DFT results

* chromium silicon telluride (CrSiTe3) in No. 148, atomically thin sheet, number of layers: 3: DFT-LDA ionisation energy 5.38 eV
* Sn2Au7Rb4 in No. 166, K replacing Rb (17-fold site), site fraction 1/8: PET-MAD-S 1.6 (machine-learned potential) substitutional energy 0.08 eV
* TaMo2 in Fmmm, (100) surface, 7.9 Å film: DFT (PBEsol) surface energy 3.63 J/m2
* ordered ThSi0.5Ge0.5O4 in No. 119, point defect In_Ge, 1 in every 4 substituted: r2SCAN meta-GGA net μ_spin per cell 1 μB, maximum site-projected spin moment 0.049 μB
* WAl12 in No. 204, point defect B_i⁰, cell size N_atoms = 26: DFT (PBEsol) mean density of states in a window of roughly ±0.4 eV centred on E_F 0.297 states/eV per atom
* bcc potassium metal, (110) face, 11.1 Å thick: DFT (PBE) mean density of states in a window of roughly ±0.2 eV centred on E_F 0.840 states/eV per atom
* ScAlN2 in P3m1, neutral Sc interstitial, 36-atom cell, from the pure elements: DFT-LDA E_f 4.93 eV
* Hf2ZrS2Se4 in Cm, sheet, 1 layer: rVV10 (remark: doubtful) electron effective mass m* 0.41 m₀
* rutile HfO2 in P42/mnm: PBE0@PBE calculated maximum gap around the Fermi energy 6.582 eV, calculated occupied-unoccupied gap 6.582 eV [experiment: HfO2 (P21/c): band gap 5.9 eV]
* ordered In0.5Ga0.5S in No. 187, point defect In_Ga⁰, cell size N_atoms = 32: HSE06@PBE calculated maximum gap around the Fermi energy 1.825 eV, calculated occupied-unoccupied gap 1.825 eV
* NiAs-type PtPb: SevenNet-l3i5 (machine-learned potential) average volume per atom 23.3 Å³ per atom [experiment: volume 21.49 Å³/atom (diffraction)]
* Os4Cd3Si3 in No. 12, point defect V_Si⁰ (next to 2 Cd, 5 Os and 5 Si), pure-element reservoirs, 30-atom supercell: DFT (PBEsol) E_f 2.65 eV